First-principles data

MnO2 [#102] (+1% strain applied along the [110] axis) was studied in PBE+U, where its direction-averaged hole mass m_h (harmonic mean) equals 1.694 m_0 and its largest atomic spin magnetic moment equals 2.812 μB. In the lab, unstrained MnO2 (rutile, P42/mnm) shows an ordered moment of 2.34 μB (for Mn, neutron scattering).
NaNbO2S [#123] (pressure: 20 GPa) was studied in BLYP, where its direction-averaged hole mass m_h (harmonic mean) equals 0.199 m_0.
ordered Cd0.8Zn0.2Te [#44] was studied in PBE+D3, where its direction-averaged hole mass m_h (harmonic mean) equals 0.144 m_0.
Within AM05, Tl2Na3Ag3Se4 [#8] is found to have a direction-averaged hole mass m_h (harmonic mean) of 0.931 m_0.
Y3In5N8 [Cmm2] (+2.4% biaxial strain in the (001) plane, other dimensions held) was studied in rVV10 (remark: doubtful), where its direction-averaged hole mass m_h (harmonic mean) equals 0.546 m_0.
Within DFT (PBE), RbCaScN2 [P-4m2] (remark: doubtful) is found to have a direction-averaged hole mass m_h (harmonic mean) of 3.453 m_0.
ordered Cd0.75Zn0.25S [#156] (biaxially strained by -1.2% in the (0001) plane) was studied in DFT (PBE), where its direction-averaged hole mass m_h (harmonic mean) equals 0.357 m_0, its strain energy equals 2.062 meV per atom and its average in-plane stress (tensile positive) equals -1.136 GPa.
Within DFT (PBE), GaAlPSb [R3m] is found to have a direction-averaged hole mass m_h (harmonic mean) of 0.136 m_0, a VRH shear modulus G of 36.57 GPa, a VRH-averaged elastic modulus E of 91.23 GPa, a second-order elastic constant C11 of 116.2 GPa and a second-order elastic constant C12 of 35.73 GPa.
ferroelectric orthorhombic ZrO2 (biaxially strained by -0.5% in the (001) plane) was studied in r2SCAN meta-GGA, where its direction-averaged hole mass m_h (harmonic mean) equals 1.957 m_0, its strain energy equals 0.782 meV per atom and its average in-plane stress (tensile positive) equals -2.245 GPa.
Li2VNbO6 [R-3] was studied in DFT (PBE), where its direction-averaged hole mass m_h (harmonic mean) equals 1.779 m_0, its VRH shear modulus G equals 99.46 GPa, its VRH-averaged elastic modulus E equals 242.2 GPa, its second-order elastic constant C11 equals 276.3 GPa and its second-order elastic constant C12 equals 56.38 GPa.
ScInN2 [P3m1] was studied in WC (remark: doubtful), where its direction-averaged hole mass m_h (harmonic mean) equals 0.514 m_0.
ZnPdO2 [Pmna] (+1% biaxial strain in the (010) plane) was studied in DFT (PBE), where its direction-averaged hole mass m_h (harmonic mean) equals 1.220 m_0, its strain energy equals 1.283 meV per atom and its average in-plane stress (tensile positive) equals 1.657 GPa.